First-principles data

Q: What does r2SCAN give for IrNiCuAl3 (space group P4mm)?
A: The V/N is 12.7 A^3/atom.

Task: estimate the PBEsol result for W3Ta4Mo5 (space group Imm2).
Answer: V/N 16.1 A^3/atom

Task: estimate the PBEsol result for RaAs2O6 (space group P-31m).
Answer: V/N 14.0 A^3/atom

Task: estimate the SOGGA result for orthorhombic MgSnZn3O5 (space group Imm2).
Answer: V/N 13.0 A^3/atom

Task: estimate the r2SCAN result for tetragonal LaNiAl3 (space group I-4m2).
Answer: V/N 19.5 A^3/atom

Q: What does LDA give for rhombohedral MgHg4S3Te2 (space group R3m)?
A: The V/N is 28.0 A^3/atom.

Q: What does PBEsol give for cubic YPdAg4 (space group F-43m)?
A: The V/N is 18.3 A^3/atom.

Task: estimate the PET-OMAD-S+D3(BJ) (machine-learned potential) result for monoclinic Li2ZnBrCl3 (space group Cm).
Answer: V/N 21.9 A^3/atom

Q: What does r2SCAN give for orthorhombic Sr2MgSb2 (space group Cmc2_1)?
A: The V/N is 34.3 A^3/atom.

In experiments on VO2 (Pnma), the volume is 11.21 Å³/atom (diffraction).
Q: What does r2SCAN give for paramontroseite VO2 (space group Pnma)?
A: The V/N is 10.5 A^3/atom.

Q: What does rVV10 give for InSbSeTe2 (space group C2/m)?
A: The V/N is 31.5 A^3/atom.

Q: What does LDA give for Ti3GaAl2 (space group Cmmm)?
A: The V/N is 15.1 A^3/atom.

Q: What does MACE-MPA-0 (machine-learned potential) give for orthorhombic Ti3Os (space group Immm)?
A: The V/N is 15.7 A^3/atom.

Task: estimate the SevenNet-0 (machine-learned potential) result for monoclinic CaY2F8 (space group C2/m).
Answer: V/N 16.2 A^3/atom

Task: estimate the SCAN+rVV10 result for monoclinic SrGe2BrCl5 (space group Cm).
Answer: V/N 27.2 A^3/atom

Task: estimate the PBEsol result for tetragonal Au4Zn3 (space group I4/mmm).
Answer: V/N 15.8 A^3/atom